Li2B2S5 (Cmcm) by HSE06 -> calculated bandgap 3.5 eV
Mn2Sr2OSe2F2 (I4/mmm) by HSE06 -> calculated bandgap 2.7 eV
W2TbLiO8 (P2) by r²SCAN (remark: 4f levels left out) -> calculated bandgap 3.9 eV
Th2CN4 (Immm) by HSE06 -> calculated bandgap 3.1 eV
KGaPb2 (P4/mmm) by r2SCAN+rVV10 -> calculated bandgap 0.0 eV
Cd2As3I (C2/c) by r2SCAN+rVV10 -> calculated bandgap 1.1 eV
aurous iodide (P4/nmm) by HSE06+D3 -> calculated bandgap 0.9 eV
vacancy-ordered double perovskite Rb2SnBr6 (Fm-3m) by HSE06 -> calculated bandgap 2.2 eV
PaO(IO4) (Pna21) by r²SCAN -> calculated bandgap 3.0 eV
ZrHfN2I2 (Pmm2) by r2SCAN+D4 -> calculated bandgap 1.9 eV
K3NaMgCl6 (R-3c) by DD-r2SCANH -> calculated bandgap 8.8 eV
RaPoO3 (R3c) by DD-r2SCANH with spin-orbit coupling -> calculated bandgap 2.6 eV
HgAuMg4 (Pmc2_1) by r²SCAN -> calculated bandgap 0.0 eV
Sc7Na3S12 (C2/m) by DD-RSH-CAM -> calculated bandgap 2.9 eV
PbS (C2/m) by an optimally tuned hybrid with spin-orbit coupling -> calculated bandgap 0.8 eV [experiment: PbS (phase not stated): band gap = 0.41 eV (direct, bulk)]
Na3Sc(BO3)2 (P-3) by HSE06 -> calculated bandgap 5.3 eV
Cu2LiNaO4 (P-1) by HSE06 -> calculated bandgap 2.4 eV
PbBiO2I (Cmcm) by DD-r2SCANH with spin-orbit coupling -> calculated bandgap 3.0 eV [experiment: PbBiO2I (alloy, I4/mmm): band gap = 2.2 eV (absorption edge in diffuse reflectance at ambient pressure)]
AgSbPoI2 (R3m) by HSE06+D3 -> calculated bandgap 0.9 eV
bismuth oxyselenide (P-3) by G0W0 with spin-orbit coupling -> calculated bandgap 1.9 eV
β-NaFeO2-type lithium indium disulfide by DD-RSH-CAM with spin-orbit coupling -> calculated bandgap 4.1 eV [experiment: band gap = 3.56 eV (295 K, optical transmittance)]
ScCa2NaO4 (Cm) by HSE06 -> calculated bandgap 5.2 eV
Rb2B2Se7 (C2/c) by GW (G0W0@r2SCAN) -> calculated bandgap 3.5 eV
Li6GeSi (Imma) by r²SCAN -> calculated bandgap 0.0 eV
YSbTe (P4/nmm) by r²SCAN -> calculated bandgap 0.0 eV
Ta2Sm3N6 (I4/mmm) by r²SCAN (remark: 4f levels left out) -> calculated bandgap 0.0 eV
ScAgF6 (P2_1/c) by HSE06 -> calculated bandgap 2.6 eV
OsV5Si2 (P-4m2) by r²SCAN -> calculated bandgap 0.0 eV
ilmenite FeTiO3 (R-3) by HSE06 -> calculated bandgap 1.9 eV
La2SiH2 (P-3m1) by r²SCAN -> calculated bandgap 0.0 eV
TiAlKO4 (Pnn2) by PBEsol -> calculated bandgap 4.7 eV
Pd4Mn2As (I4/mmm) by r²SCAN -> calculated bandgap 0.0 eV